First-principles data

According to DFT (PBEsol), monoclinic Ag4PdNiSn2 in Pm has an a-axis lattice constant of 5.041 Å, a length of lattice vector b of 4.584 Å, a unit-cell edge length c of 5.756 Å, a theoretical density of 10.41 g/cm3, an average nearest-neighbor distance ⟨d_NN⟩ of 2.772 Å and an interaxial angle β in the conventional cell of 90.95 degrees.
According to DFT (PBE), orthorhombic Ta2O5 in Cmmm (uniaxial strain ε = -2% along [010]) has an a-axis lattice constant of 3.914 Å, a length of lattice vector b of 12.88 Å, a unit-cell edge length c of 3.891 Å, a theoretical density of 7.477 g/cm3, an average nearest-neighbor distance ⟨d_NN⟩ of 1.944 Å and a minimum first-shell distance around O of 1.899 Å. As measured, unstrained Ta2O5 (orthorhombic) has a density of 8.27 g/cm³.
At the DFT (PBEsol) level, tetragonal InGa2Sb3 in I-4m2 ((100)-plane biaxial strain: +1.2%) (remark: without LO-TO splitting) shows a top zone-centre optical mode of 207 cm⁻¹.
At the PET-OMAD-S (machine-learned potential) level, hexagonal GaP in P63mc (using the InP cell parameters) shows a polycrystalline shear modulus in the Voigt-Reuss-Hill approximation of 33.51 GPa, a VRH Young's modulus of 67.76 GPa, an elastic modulus C11 of 69.53 GPa, an elastic modulus C12 of 2.49 GPa, an elastic modulus C13 of -2.34 GPa and an elastic modulus C33 of 73.14 GPa. In experiments on unstrained GaP (F-43m), the shear modulus is 56 GPa (polycrystal, 298 K) and the Young's modulus is 140 GPa.
At the r2SCAN meta-GGA level, monoclinic ordered ScIn0.5Ga0.5O3 in Cm (remark: doubtful: it includes the strain energy of another functional's geometry) shows an E_form of -2.85 eV atom⁻¹.
At the optB88-vdW level, α-Ga2O3 (+3% (0001) biaxial strain, out-of-plane dimension fixed) shows a theoretical direct gap E_g,dir of 2.216 eV. Experimentally, unstrained Ga2O3 (α (corundum), R-3c) has a smallest direct gap of 5.3 eV.
According to DFT (PBE), cubic Cr4Al13Ge4 in F-43m has a net magnetic moment μ of 0.09 μB per atom.
According to PET-OMat-S (machine-learned potential), tetragonal MnCo2Ni in P4mm has a polycrystalline shear modulus in the Voigt-Reuss-Hill approximation of 89.46 GPa, a VRH Young's modulus of 210.2 GPa, an elastic modulus C11 of 247.9 GPa, an elastic modulus C12 of -20.85 GPa, an elastic modulus C13 of 81.63 GPa and an elastic modulus C33 of 198.7 GPa.
At the EAM (force field) level, rhombohedral PtCo5Al2 in R-3m shows a frequency of the lowest Γ-point optical mode (negative values denote imaginary frequencies) of 90.19 cm⁻¹.
At the PBE+D3 level, rock-salt SrO in Fm-3m shows a harmonic mean of the directional hole effective masses of 0.830 m_e, a polycrystalline shear modulus in the Voigt-Reuss-Hill approximation of 58.99 GPa, a VRH Young's modulus of 144.7 GPa, an elastic modulus C11 of 178.3 GPa and an elastic modulus C12 of 43.20 GPa. In the lab, SrO (Fm-3m) shows a shear modulus of 59 GPa (cubic, 293 K, polycrystal average from single-crystal data), a Young's modulus of 143 GPa (cubic, polycrystal, 293 K), a C11 of 160.1 GPa (rock salt, single crystal) and a C12 of 43.5 GPa (cubic, single crystal, 300 K).
At the PET-MAD-S 1.6+D3(BJ) (machine-learned potential) level, tetragonal ordered RbBr0.5I0.5 in P4/mmm shows an incompressibility of 15 GPa.
At the MACE-MPA-0 (machine-learned potential) level, Sc6ZnInC2 in P4/mmm shows an elastic modulus C44 of 72.96 GPa.
At the r2SCAN meta-GGA level, Fe7Mo in P-6m2 (at 4 GPa) shows an average volume per atom of 10.5 Å³/atom.
According to r2SCAN meta-GGA, tetragonal Ba2TiMnSb4 in I-4m2 (shear strain of +2.25% between the [110] and [001] directions) (remark: doubtful) has a net magnetic moment μ of 0.38 μB per atom.
At the DFT (PBE) level, trigonal La3FeO6 in P3m1 (using the La3LuO6 cell parameters) shows a maximum spin magnetic moment on a single atom of 3.875 μ_B.
At the DFT (PBE) level, tetragonal YNbO4 in P-4m2 shows an average volume per atom of 11.7 Å³/atom. When YNbO4 (C2/c) is measured, the volume is 12.36 Å³/atom (diffraction).
At the DFT-LDA level, trigonal ordered W0.5Mo0.5S1.5Te0.5 in P3m1 ((0001)-plane biaxial strain: -4.5%) shows an E_strained − E_unstrained of 72.00 meV per atom and an average in-plane stress (σ_xx + σ_yy)/2 (tensile > 0) of -14.69 GPa.
At the DFT (PBE) level, Hf2SnSiO8 in I-4m2 (+2% biaxial strain in the (100) plane, other dimensions held) (remark: doubtful) shows a harmonic mean of the directional hole effective masses of 1.691 m_e and an E_strained − E_unstrained of 11.28 meV per atom.
According to PET-OMat-S+D3(BJ) (machine-learned potential), cubic SnS2 in Fd-3m has an average volume per atom of 23.0 Å³/atom.
At the HSE06@PBE level, orthorhombic ordered Mg0.5Cd0.5Se0.25Te0.75 in Fmm2 ((001)-plane biaxial strain: +0.8%) shows a theoretical E_gap of 2.17 eV.
At the HSEsol level, monoclinic ordered Hf0.5Zr0.5O2 in Pc (at 3 gigapascals) shows a theoretical E_gap of 5.30 eV.
According to RPBE, monoclinic ordered Cd0.5Hg0.5S0.875Se0.125 in Pm (+1% (001) biaxial strain, out-of-plane dimension fixed) has an E_strained − E_unstrained of 2.041 meV per atom and an average in-plane stress (σ_xx + σ_yy)/2 (tensile > 0) of 1.163 GPa.
At the MACE-MPA-0 (machine-learned potential) level, cubic IrSi in F-43m (at 12 gigapascals) shows an average volume per atom of 18.0 Å³/atom. As measured, IrSi (Pnma) at ambient pressure has a volume of 13.99 Å³/atom (diffraction).
According to SevenNet-0 (machine-learned potential), tetragonal HfGeSi2O8 in I-4m2 has an average volume per atom of 10.4 Å³/atom.
At the HSE06 hybrid DFT level, rhombohedral Bi2Te2S in R-3m ((0001)-plane biaxial strain: +0.8%) shows a theoretical E_gap of 0.35 eV. Experiment gives unstrained Bi2Te2S (R-3m) a band gap of 0.22 eV (polycrystal, from the Seebeck coefficient against temperature).
According to DFT (PBEsol), orthorhombic Y2ZrO5 in Pnma (uniaxial strain ε = +3% along [001]) has a longest O bond length in the first coordination shell of 2.415 Å and an average transverse strain of -0.762 %.
According to PBE+U, tetragonal Li2MoF6 in P42/mnm has a maximum spin magnetic moment on a single atom of 1.076 μ_B.
According to DFT (PBE), CdHgSeTe in R3m (at 2 GPa) has a frequency of the lowest Γ-point optical mode (negative values denote imaginary frequencies) of 21.25 cm⁻¹.
According to DFT (PBEsol), hexagonal ZrN in P63/mmc (-4.5% (0001) biaxial strain, out-of-plane dimension fixed) has a N(E) within ~0.2 eV of E_F of 0.275 states/eV per atom, an E_strained − E_unstrained of 107.5 meV per atom and an average in-plane stress (σ_xx + σ_yy)/2 (tensile > 0) of -35.15 GPa.
According to DFT (PBEsol), orthorhombic ordered GaAs0.2Sb0.8 in Imm2 (remark: doubtful: it includes the strain energy of another functional's geometry) has an E_form of -0.13 eV atom⁻¹.
According to DFT-LDA, Ge3Si3N8 in Imm2 (-1.5% biaxial strain in the (001) plane) has an a-axis lattice constant of 5.510 Å, a length of lattice vector b of 5.534 Å, a unit-cell edge length c of 8.027 Å, a theoretical density of 5.620 g/cm3, an average nearest-neighbor distance ⟨d_NN⟩ of 1.831 Å and a minimum first-shell distance around Ge of 1.829 Å.
At the DFT (PBE) level, rhombohedral KYO2 in R-3m shows a theoretical E_gap of 4.04 eV.